Relaxed structures from a DFT study of Be on Mo's site in MoTe2 (P63/mmc)

They can include metastable forms and reference structures, such as a clean host or a free molecule. Learned potentials proposed many of the starting structures, and made any amorphous part.

A periodic cell (BeMo17Te36, charge +1, net moment 1 μB), relaxed in DD-RSH-CAM with forces of up to 0.12 eV/Å left:
54
Lattice="10.6266 0 0 5.3133 9.2029 0 0 0 14.1809" pbc="T T T"
Te 5.266 0.978 1.647
Te 7.073 4.101 1.741
Te 5.308 7.133 1.734
Te 8.895 7.176 1.67
Te 12.331 7.152 1.656
Te 1.75 0.966 1.844
Te 3.526 4.088 1.818
Te 10.573 4.121 1.828
Te 8.901 1.039 2.122
Mo 3.646 1.96 3.543
Mo 6.832 2.07 3.533
Mo 5.345 5.128 3.536
Mo 8.774 5.245 3.545
Mo 12.365 5.248 3.54
Mo 14.072 7.944 3.536
Mo 7.156 8.03 3.529
Mo 10.623 8.186 3.538
Be 11.764 2.719 3.599
Te 8.908 1.039 4.943
Te 1.768 0.955 5.252
Te 3.533 4.091 5.262
Te 7.07 4.097 5.334
Te 10.568 4.136 5.269
Te 5.311 7.133 5.334
Te 5.277 0.976 5.429
Te 8.886 7.189 5.404
Te 12.333 7.157 5.421
Te 3.517 2.034 8.856
Te 7.066 2.031 8.858
Te 10.6 2.029 8.858
Te 5.291 5.098 8.859
Te 8.831 5.098 8.861
Te 12.378 5.096 8.854
Te 7.058 8.168 8.861
Te 10.606 8.171 8.87
Te 14.149 8.17 8.855
Mo 1.752 1.017 10.633
Mo 5.296 1.024 10.634
Mo 8.838 1.014 10.633
Mo 3.523 4.081 10.632
Mo 7.068 4.078 10.634
Mo 10.611 4.079 10.631
Mo 8.835 7.148 10.634
Mo 12.388 7.145 10.632
Mo 5.294 7.15 10.633
Te 3.516 2.036 12.41
Te 7.067 2.03 12.412
Te 10.601 2.03 12.406
Te 5.29 5.098 12.408
Te 8.833 5.095 12.406
Te 12.377 5.095 12.408
Te 7.059 8.169 12.407
Te 10.609 8.168 12.396
Te 14.147 8.17 12.408

A periodic cell (BeMo17Te36), relaxed in DD-RSH-CAM:
54
Lattice="10.6266 0 0 5.3133 9.2029 0 0 0 14.1809" pbc="T T T"
Te 5.255 0.986 1.685
Te 5.314 7.148 1.741
Te 12.334 7.143 1.697
Te 8.876 7.174 1.658
Te 1.76 0.941 1.813
Te 3.543 4.096 1.819
Te 7.089 4.085 1.751
Te 10.555 4.144 1.799
Te 8.932 1.059 2.11
Mo 3.608 1.988 3.543
Mo 6.877 2.06 3.541
Be 11.662 2.659 3.544
Mo 5.375 5.144 3.542
Mo 12.375 5.199 3.541
Mo 8.738 5.286 3.545
Mo 7.164 7.986 3.538
Mo 14.098 7.984 3.542
Mo 10.586 8.172 3.542
Te 8.933 1.059 4.972
Te 1.762 0.939 5.271
Te 3.543 4.096 5.265
Te 7.089 4.084 5.335
Te 10.555 4.142 5.284
Te 5.315 7.148 5.34
Te 5.257 0.984 5.399
Te 12.335 7.141 5.386
Te 8.873 7.18 5.425
Te 3.519 2.036 8.854
Te 7.068 2.031 8.857
Te 10.605 2.033 8.857
Te 5.291 5.099 8.858
Te 8.833 5.1 8.858
Te 12.378 5.097 8.851
Te 7.06 8.169 8.858
Te 10.608 8.172 8.868
Te 14.15 8.173 8.855
Mo 1.756 1.017 10.633
Mo 5.296 1.025 10.634
Mo 8.841 1.016 10.632
Mo 3.522 4.081 10.632
Mo 7.07 4.079 10.633
Mo 10.613 4.084 10.632
Mo 8.836 7.148 10.632
Mo 12.389 7.144 10.63
Mo 5.296 7.151 10.632
Te 3.518 2.036 12.413
Te 7.07 2.031 12.411
Te 10.605 2.033 12.408
Te 5.291 5.098 12.407
Te 8.834 5.098 12.407
Te 12.379 5.098 12.412
Te 7.062 8.168 12.406
Te 10.61 8.168 12.397
Te 14.149 8.172 12.408

A periodic cell (BeMo17Te36, charge -2, net moment 2 μB), relaxed in DD-RSH-CAM with forces of up to 0.14 eV/Å left:
54
Lattice="10.6266 0 0 5.3133 9.2029 0 0 0 14.1809" pbc="T T T"
Te 5.288 0.984 1.682
Te 8.871 7.182 1.697
Te 12.354 7.174 1.694
Te 1.744 0.983 1.798
Te 3.512 4.076 1.831
Te 7.09 4.068 1.793
Te 10.587 4.115 1.782
Te 5.299 7.154 1.778
Te 8.888 1.034 1.944
Mo 3.624 1.942 3.544
Mo 6.93 1.981 3.548
Be 11.731 2.7 3.527
Mo 5.324 5.119 3.544
Mo 8.822 5.242 3.54
Mo 12.348 5.236 3.54
Mo 7.15 8.079 3.544
Mo 10.623 8.194 3.544
Mo 14.066 8.066 3.551
Te 8.86 1.017 5.182
Te 1.739 0.986 5.283
Te 3.51 4.076 5.254
Te 7.092 4.073 5.294
Te 10.584 4.098 5.287
Te 5.303 7.151 5.314
Te 5.282 0.982 5.409
Te 8.872 7.176 5.388
Te 12.347 7.162 5.396
Te 3.518 2.034 8.846
Te 7.067 2.031 8.848
Te 8.835 5.099 8.848
Te 12.375 5.097 8.845
Te 7.06 8.168 8.847
Te 14.15 8.173 8.845
Te 10.606 2.035 8.856
Te 5.29 5.098 8.855
Te 10.603 8.17 8.863
Mo 1.761 1.011 10.63
Mo 5.295 1.025 10.632
Mo 8.835 1.012 10.629
Mo 3.518 4.077 10.63
Mo 7.072 4.077 10.63
Mo 10.61 4.091 10.632
Mo 8.829 7.144 10.63
Mo 12.39 7.144 10.627
Mo 5.295 7.153 10.63
Te 3.516 2.033 12.416
Te 7.069 2.03 12.414
Te 10.605 2.033 12.405
Te 5.29 5.097 12.405
Te 8.832 5.098 12.414
Te 12.377 5.099 12.415
Te 7.061 8.168 12.412
Te 10.606 8.165 12.397
Te 14.149 8.171 12.411

A periodic cell (BeMo17Te36, charge -3, net moment 1 μB), relaxed in DD-RSH-CAM with forces of up to 0.11 eV/Å left:
54
Lattice="10.6266 0 0 5.3133 9.2029 0 0 0 14.1809" pbc="T T T"
Te 5.38 0.977 1.691
Te 8.928 7.166 1.742
Te 12.425 7.173 1.7
Te 1.827 0.978 1.8
Te 8.932 1.012 1.812
Te 3.522 4.012 1.85
Te 7.119 4.079 1.806
Te 10.65 4.099 1.791
Te 5.357 7.139 1.792
Mo 7.017 1.971 3.546
Be 9.521 2.73 3.544
Mo 5.338 5.089 3.55
Mo 7.196 8.116 3.549
Mo 14.134 8.081 3.547
Mo 10.694 8.205 3.55
Mo 3.677 1.865 3.554
Mo 8.888 5.204 3.551
Mo 12.395 5.254 3.551
Te 1.829 0.977 5.297
Te 8.947 1.017 5.272
Te 3.524 4.016 5.254
Te 7.119 4.078 5.29
Te 10.65 4.107 5.319
Te 5.356 7.141 5.306
Te 5.39 0.975 5.409
Te 8.928 7.165 5.359
Te 12.428 7.174 5.399
Te 3.561 2.029 8.849
Te 7.104 8.17 8.845
Te 7.11 2.031 8.853
Te 10.649 2.034 8.876
Te 5.329 5.099 8.876
Te 8.874 5.1 8.852
Te 12.416 5.097 8.85
Te 10.648 8.169 8.88
Te 14.19 8.174 8.852
Mo 1.815 0.999 10.639
Mo 5.338 1.032 10.644
Mo 8.865 1.006 10.642
Mo 3.549 4.068 10.642
Mo 7.121 4.072 10.642
Mo 10.649 4.104 10.643
Mo 8.861 7.141 10.64
Mo 12.439 7.138 10.641
Mo 5.338 7.166 10.642
Te 3.557 2.025 12.438
Te 7.111 2.031 12.434
Te 10.651 2.033 12.407
Te 5.33 5.097 12.408
Te 8.873 5.101 12.432
Te 12.418 5.096 12.431
Te 7.107 8.171 12.438
Te 10.647 8.164 12.403
Te 14.19 8.173 12.429

A periodic cell (BeMo17Te36, charge -4), relaxed in DD-RSH-CAM:
54
Lattice="10.6266 0 0 5.3133 9.2029 0 0 0 14.1809" pbc="T T T"
Te 5.36 0.981 1.69
Te 12.438 7.192 1.709
Te 1.793 0.981 1.825
Te 8.931 0.996 1.827
Te 7.127 4.082 1.797
Te 10.682 4.101 1.806
Te 5.361 7.112 1.767
Te 8.907 7.181 1.772
Te 3.521 4.024 1.856
Mo 7.003 1.978 3.541
Be 9.521 2.731 3.533
Mo 5.346 5.096 3.549
Mo 8.906 5.196 3.547
Mo 12.398 5.269 3.547
Mo 14.185 8.053 3.549
Mo 3.676 1.883 3.556
Mo 7.12 8.096 3.554
Mo 10.702 8.209 3.55
Te 8.957 1.005 5.239
Te 3.52 4.029 5.245
Te 1.82 0.97 5.307
Te 7.13 4.078 5.29
Te 10.68 4.104 5.297
Te 5.358 7.109 5.34
Te 8.911 7.176 5.329
Te 5.377 0.98 5.408
Te 12.44 7.191 5.389
Te 3.558 2.028 8.845
Te 7.11 2.03 8.849
Te 12.416 5.097 8.842
Te 7.103 8.166 8.836
Te 10.651 2.036 8.877
Te 5.331 5.097 8.876
Te 8.874 5.1 8.851
Te 10.644 8.17 8.884
Te 14.192 8.175 8.85
Mo 1.819 0.991 10.638
Mo 5.338 1.039 10.645
Mo 8.861 1.007 10.643
Mo 3.544 4.07 10.642
Mo 7.123 4.068 10.643
Mo 10.652 4.112 10.644
Mo 8.853 7.14 10.643
Mo 12.44 7.131 10.638
Mo 5.343 7.167 10.643
Te 3.554 2.026 12.443
Te 7.113 2.029 12.441
Te 10.654 2.033 12.405
Te 5.332 5.095 12.409
Te 8.872 5.101 12.437
Te 12.419 5.099 12.437
Te 7.107 8.174 12.446
Te 10.649 8.165 12.401
Te 14.189 8.174 12.429

A periodic cell (BeMo17Te36, charge -4, net moment 2 μB), relaxed in DD-RSH-CAM:
54
Lattice="10.6266 0 0 5.3133 9.2029 0 0 0 14.1809" pbc="T T T"
Te 5.38 0.976 1.704
Te 8.936 7.154 1.728
Te 12.418 7.163 1.692
Te 1.856 0.965 1.773
Te 8.924 1.012 1.816
Te 3.527 4.023 1.837
Te 7.113 4.079 1.804
Te 10.651 4.087 1.81
Te 5.362 7.159 1.813
Mo 7.241 8.126 3.544
Mo 14.097 8.086 3.55
Mo 10.691 8.18 3.549
Mo 3.673 1.89 3.551
Mo 7.021 1.98 3.552
Be 9.515 2.714 3.56
Mo 5.335 5.081 3.55
Mo 8.878 5.21 3.553
Mo 12.41 5.25 3.552
Te 1.831 0.979 5.285
Te 8.92 1.01 5.294
Te 3.529 4.024 5.266
Te 7.112 4.08 5.298
Te 10.652 4.101 5.307
Te 5.364 7.163 5.282
Te 5.381 0.973 5.398
Te 8.933 7.161 5.371
Te 12.419 7.166 5.408
Te 7.14 2.042 8.829
Te 8.872 5.053 8.802
Te 3.559 2.043 8.855
Te 10.638 2.045 8.857
Te 5.341 5.099 8.873
Te 12.406 5.095 8.867
Te 7.115 8.173 8.879
Te 10.615 8.188 8.921
Te 14.189 8.171 8.858
Mo 8.879 1.016 10.642
Mo 1.771 1.058 10.641
Mo 5.396 1.118 10.642
Mo 3.566 4.083 10.639
Mo 7.144 4.066 10.641
Mo 10.614 4.09 10.642
Mo 8.852 7 10.641
Mo 5.325 7.148 10.641
Mo 12.439 7.138 10.641
Te 3.558 2.042 12.429
Te 10.639 2.043 12.425
Te 5.341 5.097 12.408
Te 12.409 5.094 12.413
Te 7.116 8.172 12.405
Te 10.615 8.184 12.362
Te 14.189 8.17 12.423
Te 7.142 2.042 12.455
Te 8.873 5.054 12.481

A periodic cell (BeMo17Te36, net moment 2 μB), relaxed in DD-RSH-CAM:
54
Lattice="10.6266 0 0 5.3133 9.2029 0 0 0 14.1809" pbc="T T T"
Te 5.285 0.982 1.648
Te 8.889 7.187 1.734
Te 12.349 7.167 1.653
Te 1.75 0.974 1.8
Te 3.498 4.064 1.821
Te 7.069 4.092 1.765
Te 10.584 4.125 1.782
Te 5.307 7.133 1.761
Te 8.912 1.053 2.123
Mo 3.64 1.94 3.544
Mo 6.839 2.045 3.542
Be 11.72 2.694 3.54
Mo 5.307 5.105 3.543
Mo 8.81 5.208 3.54
Mo 12.365 5.254 3.541
Mo 14.055 7.964 3.544
Mo 7.126 8.088 3.545
Mo 10.675 8.216 3.542
Te 8.91 1.054 4.964
Te 1.756 0.97 5.292
Te 3.497 4.065 5.265
Te 7.071 4.092 5.319
Te 10.585 4.117 5.295
Te 5.306 7.131 5.327
Te 5.286 0.98 5.438
Te 8.892 7.181 5.35
Te 12.348 7.163 5.432
Te 3.518 2.034 8.855
Te 7.068 2.032 8.855
Te 10.603 2.033 8.856
Te 5.289 5.098 8.856
Te 8.832 5.1 8.855
Te 12.376 5.097 8.852
Te 7.06 8.166 8.854
Te 10.605 8.171 8.868
Te 14.152 8.173 8.854
Mo 1.754 1.013 10.631
Mo 5.296 1.024 10.634
Mo 8.84 1.015 10.631
Mo 3.521 4.08 10.632
Mo 7.068 4.08 10.632
Mo 10.609 4.084 10.632
Mo 5.296 7.149 10.632
Mo 8.833 7.146 10.631
Mo 12.389 7.145 10.629
Te 3.517 2.034 12.411
Te 7.07 2.032 12.41
Te 10.604 2.032 12.407
Te 5.29 5.097 12.407
Te 8.832 5.098 12.409
Te 12.377 5.098 12.408
Te 7.062 8.166 12.407
Te 10.608 8.166 12.395
Te 14.15 8.171 12.407

A periodic cell (BeMo17Te36, charge -1, net moment 3 μB), relaxed in DD-RSH-CAM:
54
Lattice="10.6266 0 0 5.3133 9.2029 0 0 0 14.1809" pbc="T T T"
Te 5.283 0.986 1.687
Te 8.874 7.18 1.717
Te 12.355 7.166 1.691
Te 1.74 0.99 1.804
Te 3.519 4.077 1.799
Te 7.086 4.072 1.787
Te 10.595 4.111 1.791
Te 5.3 7.153 1.781
Te 8.839 1.012 1.899
Mo 3.622 1.983 3.545
Mo 6.933 1.99 3.54
Mo 5.304 5.102 3.542
Mo 8.823 5.218 3.54
Mo 12.395 5.221 3.542
Mo 7.138 8.098 3.545
Mo 14.063 8.07 3.542
Mo 10.636 8.193 3.542
Be 11.701 2.679 3.553
Te 8.842 1.014 5.179
Te 1.753 0.984 5.296
Te 3.519 4.079 5.287
Te 7.087 4.071 5.294
Te 10.594 4.109 5.292
Te 5.298 7.153 5.305
Te 5.288 0.985 5.398
Te 8.878 7.174 5.367
Te 12.355 7.165 5.393
Te 12.376 5.098 8.849
Te 14.15 8.173 8.85
Te 3.52 2.034 8.851
Te 7.066 2.031 8.851
Te 10.604 2.034 8.857
Te 5.291 5.1 8.858
Te 8.834 5.099 8.852
Te 7.061 8.168 8.851
Te 10.605 8.17 8.865
Mo 1.759 1.012 10.63
Mo 5.297 1.025 10.633
Mo 8.836 1.013 10.631
Mo 3.521 4.079 10.631
Mo 7.072 4.078 10.631
Mo 10.611 4.089 10.632
Mo 8.831 7.145 10.631
Mo 12.39 7.145 10.629
Mo 5.296 7.154 10.632
Te 3.517 2.033 12.412
Te 7.069 2.031 12.413
Te 10.605 2.033 12.405
Te 5.292 5.098 12.405
Te 8.833 5.098 12.411
Te 12.378 5.099 12.411
Te 7.062 8.168 12.41
Te 10.606 8.166 12.397
Te 14.149 8.171 12.411

A periodic cell (BeMo17Te36, charge -1, net moment 1 μB), relaxed in DD-RSH-CAM with forces of up to 0.12 eV/Å left:
54
Lattice="10.6266 0 0 5.3133 9.2029 0 0 0 14.1809" pbc="T T T"
Te 5.262 0.977 1.664
Te 8.878 7.177 1.689
Te 12.328 7.158 1.673
Te 1.742 0.974 1.81
Te 3.516 4.081 1.829
Te 7.087 4.083 1.771
Te 10.584 4.117 1.79
Te 5.31 7.145 1.767
Te 8.929 1.052 2.107
Mo 3.621 1.947 3.543
Mo 6.868 2.026 3.54
Be 11.719 2.704 3.542
Mo 5.341 5.12 3.542
Mo 12.347 5.24 3.54
Mo 8.815 5.253 3.541
Mo 14.053 7.99 3.543
Mo 7.177 8.062 3.542
Mo 10.615 8.19 3.542
Te 8.927 1.053 4.976
Te 1.743 0.971 5.274
Te 3.516 4.082 5.254
Te 7.088 4.082 5.311
Te 10.585 4.114 5.291
Te 5.31 7.144 5.318
Te 5.264 0.976 5.418
Te 8.879 7.176 5.394
Te 12.327 7.155 5.411
Te 12.378 5.096 8.849
Te 3.518 2.036 8.852
Te 7.067 2.032 8.855
Te 10.604 2.033 8.855
Te 5.291 5.098 8.852
Te 8.833 5.098 8.856
Te 7.059 8.168 8.854
Te 10.605 8.171 8.867
Te 14.15 8.172 8.853
Mo 1.754 1.015 10.632
Mo 5.294 1.023 10.634
Mo 8.84 1.014 10.632
Mo 3.524 4.081 10.632
Mo 7.067 4.08 10.633
Mo 10.612 4.084 10.633
Mo 5.295 7.147 10.632
Mo 8.833 7.146 10.632
Mo 12.387 7.144 10.63
Te 3.517 2.035 12.415
Te 7.069 2.031 12.412
Te 10.604 2.032 12.41
Te 5.291 5.098 12.413
Te 8.834 5.096 12.411
Te 12.379 5.098 12.413
Te 7.06 8.167 12.409
Te 10.607 8.166 12.398
Te 14.15 8.17 12.409

A periodic cell (BeMo17Te36, charge +1, net moment 3 μB), relaxed in DD-RSH-CAM:
54
Lattice="10.6266 0 0 5.3133 9.2029 0 0 0 14.1809" pbc="T T T"
Te 5.28 0.979 1.638
Te 12.342 7.159 1.645
Te 8.896 7.189 1.716
Te 1.753 0.982 1.828
Te 3.52 4.076 1.802
Te 7.066 4.097 1.759
Te 10.588 4.114 1.818
Te 5.308 7.132 1.757
Te 8.891 1.042 2.133
Mo 3.651 1.964 3.542
Mo 6.814 2.055 3.54
Be 11.745 2.705 3.543
Mo 5.306 5.106 3.542
Mo 8.798 5.22 3.541
Mo 12.389 5.246 3.541
Mo 14.049 7.94 3.543
Mo 7.13 8.075 3.542
Mo 10.666 8.211 3.541
Te 8.89 1.045 4.949
Te 1.755 0.981 5.256
Te 3.519 4.076 5.282
Te 7.068 4.095 5.321
Te 10.588 4.112 5.264
Te 5.309 7.13 5.329
Te 5.282 0.977 5.444
Te 8.898 7.186 5.366
Te 12.342 7.157 5.438
Te 3.516 2.034 8.858
Te 7.068 2.031 8.857
Te 10.6 2.03 8.859
Te 5.29 5.098 8.859
Te 8.832 5.098 8.859
Te 12.377 5.096 8.856
Te 7.059 8.168 8.858
Te 10.607 8.172 8.87
Te 14.15 8.172 8.854
Mo 1.751 1.016 10.633
Mo 5.297 1.025 10.634
Mo 8.838 1.014 10.633
Mo 3.523 4.08 10.633
Mo 7.069 4.079 10.634
Mo 10.61 4.08 10.632
Mo 8.835 7.148 10.632
Mo 12.39 7.146 10.631
Mo 5.295 7.151 10.632
Te 3.516 2.034 12.409
Te 7.069 2.031 12.412
Te 10.6 2.03 12.406
Te 5.29 5.098 12.406
Te 8.832 5.097 12.406
Te 12.377 5.096 12.407
Te 7.06 8.167 12.406
Te 10.609 8.168 12.395
Te 14.149 8.172 12.407

A periodic cell (BeMo17Te36, net moment 2 μB), relaxed in HSE06:
54
Lattice="10.6266 0 0 5.3133 9.2029 0 0 0 14.1809" pbc="T T T"
Te 5.281 0.982 1.658
Te 8.889 7.187 1.739
Te 12.349 7.162 1.662
Te 1.752 0.972 1.804
Te 3.501 4.065 1.818
Te 7.07 4.094 1.77
Te 10.582 4.127 1.788
Te 5.309 7.133 1.766
Te 8.914 1.055 2.137
Mo 3.634 1.948 3.544
Mo 6.837 2.046 3.542
Be 11.713 2.689 3.541
Mo 5.303 5.103 3.542
Mo 8.811 5.21 3.54
Mo 12.369 5.243 3.541
Mo 14.053 7.962 3.544
Mo 7.128 8.088 3.544
Mo 10.673 8.214 3.542
Te 8.913 1.056 4.949
Te 1.758 0.968 5.287
Te 3.501 4.066 5.267
Te 7.071 4.094 5.313
Te 10.583 4.12 5.289
Te 5.309 7.132 5.321
Te 8.892 7.182 5.345
Te 5.283 0.981 5.428
Te 12.348 7.159 5.422
Te 3.519 2.035 8.859
Te 7.068 2.033 8.86
Te 10.604 2.033 8.861
Te 5.29 5.099 8.86
Te 8.833 5.1 8.859
Te 12.377 5.097 8.857
Te 7.061 8.166 8.858
Te 10.606 8.171 8.871
Te 14.151 8.173 8.858
Mo 1.754 1.013 10.631
Mo 5.296 1.023 10.633
Mo 8.839 1.014 10.632
Mo 3.522 4.08 10.632
Mo 7.068 4.08 10.632
Mo 10.609 4.084 10.632
Mo 5.296 7.149 10.632
Mo 8.834 7.146 10.632
Mo 12.388 7.145 10.63
Te 3.517 2.034 12.406
Te 7.07 2.032 12.405
Te 10.604 2.032 12.402
Te 5.291 5.098 12.403
Te 8.832 5.099 12.405
Te 12.378 5.098 12.405
Te 7.062 8.166 12.404
Te 10.608 8.167 12.393
Te 14.15 8.172 12.403

A periodic cell (BeMo17Te36, charge -1, net moment 3 μB), relaxed in HSE06 with forces of up to 0.19 eV/Å left:
54
Lattice="10.6266 0 0 5.3133 9.2029 0 0 0 14.1809" pbc="T T T"
Te 5.289 0.998 1.694
Te 8.878 7.181 1.721
Te 12.352 7.164 1.707
Te 1.779 0.996 1.767
Te 3.545 4.094 1.771
Te 7.089 4.077 1.79
Te 10.594 4.122 1.766
Te 5.298 7.166 1.781
Te 8.849 1.02 1.921
Mo 3.62 2.028 3.529
Mo 6.936 2.002 3.544
Be 11.696 2.651 3.452
Mo 5.305 5.112 3.539
Mo 8.833 5.208 3.542
Mo 12.411 5.177 3.529
Mo 7.139 8.115 3.53
Mo 14.064 8.083 3.546
Mo 10.625 8.201 3.537
Te 1.728 1.015 5.246
Te 8.821 1.008 5.192
Te 3.529 4.09 5.293
Te 7.091 4.086 5.293
Te 10.59 4.098 5.273
Te 5.307 7.168 5.297
Te 5.272 0.999 5.381
Te 12.345 7.146 5.365
Te 8.871 7.186 5.352
Te 3.521 2.032 8.849
Te 7.068 2.029 8.847
Te 8.838 5.098 8.847
Te 12.379 5.096 8.847
Te 7.064 8.169 8.847
Te 14.151 8.17 8.846
Te 10.607 2.03 8.853
Te 5.295 5.1 8.852
Te 10.608 8.168 8.859
Mo 1.759 1.011 10.625
Mo 5.299 1.02 10.625
Mo 8.838 1.011 10.623
Mo 3.525 4.079 10.623
Mo 7.073 4.077 10.622
Mo 10.612 4.084 10.624
Mo 8.835 7.144 10.623
Mo 12.389 7.144 10.622
Mo 5.298 7.151 10.623
Te 3.522 2.033 12.4
Te 7.071 2.03 12.4
Te 10.606 2.031 12.396
Te 5.296 5.098 12.393
Te 8.836 5.097 12.398
Te 12.381 5.097 12.398
Te 7.065 8.165 12.399
Te 10.609 8.164 12.388
Te 14.151 8.168 12.399

A periodic cell (BeMo17Te36), relaxed in DD-RSH-CAM with forces of up to 0.11 eV/Å left:
54
Lattice="10.6266 0 0 5.3133 9.2029 0 0 0 14.1809" pbc="T T T"
Te 5.254 0.987 1.683
Te 12.335 7.136 1.691
Te 8.877 7.177 1.689
Te 1.762 0.958 1.8
Te 3.533 4.089 1.791
Te 7.08 4.095 1.761
Te 10.569 4.131 1.791
Te 5.315 7.142 1.754
Te 8.931 1.06 2.124
Mo 3.606 2.005 3.542
Mo 6.862 2.054 3.541
Be 11.653 2.652 3.543
Mo 5.328 5.119 3.542
Mo 8.796 5.247 3.543
Mo 12.391 5.19 3.542
Mo 14.076 7.976 3.542
Mo 7.16 8.058 3.54
Mo 10.608 8.179 3.542
Te 8.93 1.062 4.959
Te 1.764 0.957 5.284
Te 3.533 4.089 5.292
Te 7.08 4.094 5.322
Te 10.569 4.129 5.292
Te 5.316 7.141 5.33
Te 5.255 0.986 5.4
Te 12.335 7.135 5.393
Te 8.877 7.177 5.394
Te 3.52 2.036 8.855
Te 7.068 2.031 8.855
Te 10.604 2.033 8.857
Te 5.293 5.1 8.857
Te 8.834 5.1 8.857
Te 12.379 5.098 8.853
Te 7.061 8.169 8.857
Te 10.607 8.171 8.866
Te 14.15 8.173 8.854
Mo 1.756 1.016 10.632
Mo 5.297 1.023 10.634
Mo 8.839 1.015 10.632
Mo 3.524 4.082 10.632
Mo 7.069 4.079 10.632
Mo 10.612 4.083 10.632
Mo 8.836 7.148 10.632
Mo 12.388 7.145 10.631
Mo 5.296 7.151 10.632
Te 3.519 2.036 12.411
Te 7.069 2.031 12.411
Te 10.605 2.032 12.408
Te 5.293 5.1 12.407
Te 8.834 5.098 12.408
Te 12.38 5.098 12.41
Te 7.063 8.168 12.407
Te 10.609 8.168 12.399
Te 14.149 8.172 12.409
